Calculated properties

WC predicts that Ru₃FeCa₂Si₂P₂ in Ima2, no. 46 has a DOS within ~0.4 eV of E_F of 0.521 states/eV per atom. HSEsol gives Fe3PtNi2 in Pmma a DOS within ~0.4 eV of E_F of 0.438 states/eV per atom, a spin polarisation in the vicinity of the Fermi level of -48.64 % and a maximum atom-resolved spin moment of 3.392 Bohr magnetons. DFT (LDA) gives CuCo₃Se₄S₄ in C2/m, no. 12 (under +4.5% shear between [010] and [100]) a DOS within ~0.4 eV of E_F of 0.647 states/eV per atom. DFT-r2SCAN gives NiRu₅Si₆ in C2/m, no. 12 (-2% [010] uniaxial strain) a DOS within ~0.4 eV of E_F of 0.414 states/eV per atom, a strain energy of 3.148 meV/atom and a uniaxial stress (+ tensile, − compressive) of -3.600 GPa. LDA (VWN) predicts that Sn₂VTiS₈ in P3̄m1, no. 164 has a DOS within ~0.4 eV of E_F of 0.333 states/eV per atom, a spin polarisation in the vicinity of the Fermi level of 53.64 % and a maximum atom-resolved spin moment of 1.090 Bohr magnetons. LAK gives TiNb₄C₃ in P6₃/mmc, no. 194 a DOS within ~0.4 eV of E_F of 0.602 states/eV per atom. r2SCAN+D3(BJ) gives Sn₃ZrS₅Te₃ in P3m1, no. 156 (at a pressure of 1.5 GPa) a DOS within ~0.4 eV of E_F of 0.216 states/eV per atom. DFT (LDA) gives Cu₂CaO₃ in Pmmn, no. 59 (-0.5% isotropic strain within the (001) plane) a DOS within ~0.4 eV of E_F of 0.278 states/eV per atom. OFR2 gives Ga₄Al₃N₄As₃ in Imm2, no. 44 (lattice parameters set to Al₃Ga₄N₄P₃ values) a DOS within ~0.4 eV of E_F of 0.096 states/eV per atom. DFT-HSE06 predicts that Sn₃InZn₄La₄ in Pm, no. 6 has a DOS within ~0.4 eV of E_F of 0.460 states/eV per atom. DFT-r2SCAN predicts that SnIn₇Au₄Rh₂ in Pm, no. 6 has a DOS within ~0.4 eV of E_F of 0.371 states/eV per atom. mBEEF gives Nb₃Pb₂CaO₉ in P3̄m1, no. 164 a DOS within ~0.4 eV of E_F of 0.350 states/eV per atom. DFT-r2SCAN predicts that Cu₂SrO₃ in Pmmn, no. 59 (-1% [001] uniaxial strain) has a DOS within ~0.4 eV of E_F of 0.293 states/eV per atom. mBEEF predicts that HfZr3Co4Pt4In4 in P-43m (spins parallel) has a DOS within ~0.4 eV of E_F of 0.250 states/eV per atom, a spin polarisation in the vicinity of the Fermi level of 53.89 % and a maximum atom-resolved spin moment of 1.776 Bohr magnetons. MS1 predicts that Ca2NbO3 in C2/m (remark: doubtful: a missing or small moment may come from starting with too little spin, or none) has a DOS within ~0.4 eV of E_F of 0.417 states/eV per atom. DFT-PBEsol predicts that ordered MgFe₅As₁.₅P₀.₅ in C2, no. 5 has a DOS within ~0.4 eV of E_F of 0.978 states/eV per atom, a spin polarisation in the vicinity of the Fermi level of -41.32 % and a maximum atom-resolved spin moment of 2.348 Bohr magnetons. HSE12s predicts that HfZr6In in Amm2 (-1.6% uniaxial strain along [001]) has a DOS within ~0.4 eV of E_F of 0.992 states/eV per atom. HSE03 gives ReTa₄Se₁₀ in Cm, no. 8 a DOS within ~0.4 eV of E_F of 0.344 states/eV per atom. HLE17 predicts that SnGa₃Mg₄Sr₄ in Pm, no. 6 has a DOS within ~0.4 eV of E_F of 0.604 states/eV per atom. DFT-PBEsol gives antimony pentoxide (Sb₂O₅) in Cmmm, no. 65 a DOS within ~0.4 eV of E_F of 0.210 states/eV per atom and a relative energy E_rel (reference: C2/c structure) of 107.1 meV/atom. AM05 gives Ba4Sn2Sb5 in P2/m a DOS within ~0.4 eV of E_F of 0.440 states/eV per atom. v2-sregTM predicts that Ni₂VSi₃ in P4̄m2, no. 115 has a DOS within ~0.4 eV of E_F of 0.616 states/eV per atom. TM gives Cd₇Pd₃ in Im3̄m, no. 229 (lattice parameters set to Pd₃Ga₇ values) (remark: doubtful) a DOS within ~0.4 eV of E_F of 0.325 states/eV per atom. DFT-r2SCAN predicts that AlB2-type manganese diboride has a DOS within ~0.4 eV of E_F of 0.144 states/eV per atom and a maximum atom-resolved spin moment of 2.993 Bohr magnetons. When MnB2 (P6/mmm) is measured, the ordered moment is 2.6 μB (powder, for Mn, neutron diffraction). DFT-r2SCAN predicts that URh2Si2 in Fmmm has a DOS within ~0.4 eV of E_F of 0.570 states/eV per atom and a maximum atom-resolved spin moment of 2.226 Bohr magnetons. As measured, URh2Si2 (ThCr2Si2 type, I4/mmm) has an ordered moment of 1.95 μB (for U). DFT-PBEsol gives In₃NiAg₁₂ in P4/mmm, no. 123 (-2.4% [001] uniaxial strain) a DOS within ~0.4 eV of E_F of 0.366 states/eV per atom, a strain energy of 1.145 meV/atom and a uniaxial stress (+ tensile, − compressive) of -0.809 GPa. DFT-HSE06 gives InMgAg₂Sr₁₂ in Cmmm, no. 65 a DOS within ~0.4 eV of E_F of 0.764 states/eV per atom. r2SCAN+rVV10 gives ordered Zr₀.₅Ti₀.₅SeTe in P3̄m1, no. 164 a DOS within ~0.4 eV of E_F of 0.375 states/eV per atom. DFT (LDA) gives ordered SnS₀.₂₅Se₁.₅Te₀.₂₅ in P3m1, no. 156 a DOS within ~0.4 eV of E_F of 0.167 states/eV per atom. DFT-HSE06 predicts that CoNi8CuSn2 in P3m1 (remark: doubtful: the cell isn't fully relaxed) has a DOS within ~0.4 eV of E_F of 0.286 states/eV per atom, a spin polarisation in the vicinity of the Fermi level of 9.82 % and a maximum atom-resolved spin moment of 2.345 Bohr magnetons. mBEEF gives V₆PdPtSi₄ in Pm, no. 6 (-3% [010] uniaxial strain) a DOS within ~0.4 eV of E_F of 0.700 states/eV per atom. SOGGA predicts that ordered Zr₀.₅Ti₀.₅Hf₂TaGe₂ in Pmm2, no. 25 has a DOS within ~0.4 eV of E_F of 0.695 states/eV per atom.